optB88-vdW predicts that NbAu2 in #191 (pressurized to 12 GPa) (remark: without LO-TO splitting) has an ω_max(Γ) of 191 cm^-1. HSE06 hybrid DFT gives ZrAl3-type Pd3In (-1% biaxial strain parallel to (100)) (remark: without LO-TO splitting) an ω_max(Γ) of 206 cm^-1. rVV10 predicts that Cl3F in #36 (pressurized to 4 GPa) (remark: without LO-TO splitting) has an ω_max(Γ) of 452 cm^-1. PET-OMat-S (machine-learned potential) predicts that L21 TiCu2Al ([110] axis strained uniaxially by -1.5%) (remark: without LO-TO splitting) has an ω_max(Γ) of 294 cm^-1. rVV10 gives C4F12P2 in #2 (pressurized to 0.5 GPa) (remark: without LO-TO splitting) an ω_max(Γ) of 1118 cm^-1. DFT (PBEsol) predicts that HfPtNiZn in F-43m (+1% biaxial strain in the (111) plane) (remark: without LO-TO splitting) has an ω_max(Γ) of 178 cm^-1. DFT (PBEsol) predicts that Al2In2PAsSb2 in #42 (+2% [100] uniaxial strain, lateral dimensions fixed) (remark: without LO-TO splitting) has an ω_max(Γ) of 343 cm^-1. DFT (PBEsol) gives Zr3PtCu2Al3 in P-62m (remark: without LO-TO splitting) an ω_max(Γ) of 356 cm^-1. DFT (PBEsol) gives CsH2I in #59 ((001)-plane biaxial strain: +2.4%, cell clamped out of plane) (remark: without LO-TO splitting) an ω_max(Γ) of 4069 cm^-1. PET-MAD-S 1.6 (machine-learned potential) predicts that Sr2MgCrO6 in #87 (remark: doubtful; without LO-TO splitting) has an ω_max(Γ) of 785 cm^-1. DFT (PBEsol) gives RhAlF6 in #148 (remark: without LO-TO splitting) an ω_max(Γ) of 645 cm^-1. r2SCAN meta-GGA gives NaGaSe2O8 in #12 (fixed AgGaSe2O8 cell) (remark: without LO-TO splitting) an ω_max(Γ) of 987 cm^-1. r2SCAN meta-GGA gives Ruddlesden-Popper Sr2TiO4 (+1.5% shear deformation between [001] and [110]) (remark: without LO-TO splitting) an ω_max(Γ) of 563 cm^-1. Experimentally, unstrained Sr2TiO4 (I4/mmm) has a highest zone-centre phonon of 578 cm⁻¹ (powder, Raman). SevenNet-l3i5+D3(BJ) (machine-learned potential) gives ZnCdAl2Cl8 in P1 (remark: without LO-TO splitting) an ω_max(Γ) of 511 cm^-1. DFT (PBEsol) gives CsNaAg2Se2 in #164 (remark: without LO-TO splitting) an ω_max(Γ) of 170 cm^-1. DFT (PBEsol) gives NiAuTe in #216 (remark: without LO-TO splitting) an ω_max(Γ) of 185 cm^-1.